Calculated properties

- MgBi2O6 (P42/mnm): PBEsol+D3(BJ) (remark: doubtful: the k-points may have missed a band edge, or a crossing of bands) calculated band-gap energy 0.19 eV; vs lab value: band gap 1.8 eV (powder, optical band gap)
- YSc2S3 (P-3m1): r²SCAN+SOC calculated band-gap energy 0.00 eV
- InGa₂Al₂P₅(010) slab (Cm, no. 8), 3.9-Å-thick slab: HSE06 calculated band-gap energy 2.77 eV
- SrZnSb₂(010) slab (Pnma, no. 62), 10.9-Å-thick slab: HSEsol calculated band-gap energy 0.00 eV
- Ga₅N₃S₃ (Pmm2, no. 25): PBEsol calculated band-gap energy 0.00 eV
- Sc₄FeCo₃(100) slab (I4/mmm, no. 139), 10.8-Å-thick slab: HSE06 calculated band-gap energy 0.00 eV
- CaZn₄Al₂(101) slab (I4/mmm, no. 139), 8.2-Å-thick slab: optB88-vdW calculated band-gap energy 0.00 eV
- Mg6PtAg2 (P-3m1), (10-10) surface, 16.2 Å film: HISS calculated band-gap energy 0.00 eV
- GeSi₅(001) slab (P2/c, no. 13), H-terminated 16.4 Å slab: sX-LDA (remark: doubtful: the cell's symmetry or starting geometry may have kept it from a lower structure) calculated band-gap energy 1.08 eV
- Zn3Hg5Se4Te4 (Cm): r2SCAN calculated band-gap energy 0.00 eV
- SrAg₂Zn(112̄0) slab (R3̄m, no. 166), 6.8-Å-thick slab: HSE06 calculated band-gap energy 0.00 eV
- In₅Ga₃Te₂Se₄S₂ (Pm, no. 6): r²SCAN+D3(BJ) calculated band-gap energy 0.95 eV
- Mo₂S₃Te (C2/m, no. 12), 2D slab, 2 ML: HSE12s calculated band-gap energy 1.65 eV
- Y₅CuGa₄ (P4/mmm, no. 123): HSE06 calculated band-gap energy 0.00 eV
- SnGeSe₂ (P2₁/c, no. 14): LDA calculated band-gap energy 0.71 eV
- titanium (Im3̄m, no. 229): WC calculated band-gap energy 0.00 eV; vs lab value: band gap 0 eV (β (bcc), metallic, no gap)